Calculated properties

Within r²SCAN, Nb2RuCo3 [R-3m] (+3% biaxial strain in the (0001) plane, other dimensions held) is found to have a mean distance to the nearest neighbour of 2.593 Å, a shortest distance from Nb to its first shell of neighbours of 2.869 Å and a longest distance from Nb to its first shell of neighbours of 3.021 Å.
Within r²SCAN, In2 N3 Sc1 [P3m1, no. 156] is found to have a hole mass (harmonic mean over directions) of 0.495 m_e.
orthorhombic CsPbBr3 was studied in PBEsol+D3(BJ), where its calculated band gap equals 2.76 eV.
Within GGA-PBEsol, O6 Ti1 Y3 [R3, no. 146] is found to have a density of states within about 0.2 eV of the Fermi level of 0.506 states/eV per atom, a spin polarisation near the Fermi level of 99.39 % and a largest spin moment on one atom of 0.621 μB.
Within r²SCAN, Au1 In1 Zr1 [P-42m, no. 111] is found to have a volume of 23.3 Å³ per atom.
beta-Li3TaO4 (+2% [001] uniaxial strain) was studied in r²SCAN, where its energy relative to the unstrained cell equals 1.548 meV/atom and its uniaxial stress, positive in tension equals 3.017 GPa.
Within rSCAN, a sheet of I2 Pb1 is found to have an ionization energy of 6.73 eV.
Within HSE, Al1 B1 Ba1 F2 O3 [P63/m, no. 176] (at 8 GPa) is found to have a volume of 11.2 Å³ per atom. In the lab, Al1 B1 Ba1 F2 O3 (P63/m) at ambient pressure shows a volume of 12.12 Å³/atom (diffraction).
Mg6 Se1 Te5 [C2/m, no. 12] (-3.6% [010] uniaxial strain) was studied in GGA-PBEsol (remark: doubtful: the gap is so narrow that the bands may be inverted), where its electron effective mass equals 0.23 electron masses.
B2 O6 Sn1 Zr1 [R-3, no. 148] was studied in HSE, where its calculated smallest direct gap equals 4.651 eV.
Al1 Mo3 Nb3 Ta1 [R3, no. 146] (under biaxial strain of +1.5% in the (11-20) plane, other dimensions fixed) was studied in GGA-PBEsol, where its density of states within about 0.2 eV of the Fermi level equals 0.623 states/eV per atom, its energy relative to the unstrained cell equals 9.858 meV/atom and its mean in-plane stress, positive in tension equals 6.725 GPa.
Co1 Pd1 Pt1 Te6 [P312, no. 149] was studied in PBEsol+DMFT, where its largest lasting moment of a d shell in the paramagnet equals 0.076 μB, its largest instantaneous moment of a d shell equals 1.313 μB and its mass enhancement of the quasiparticles equals 1.061.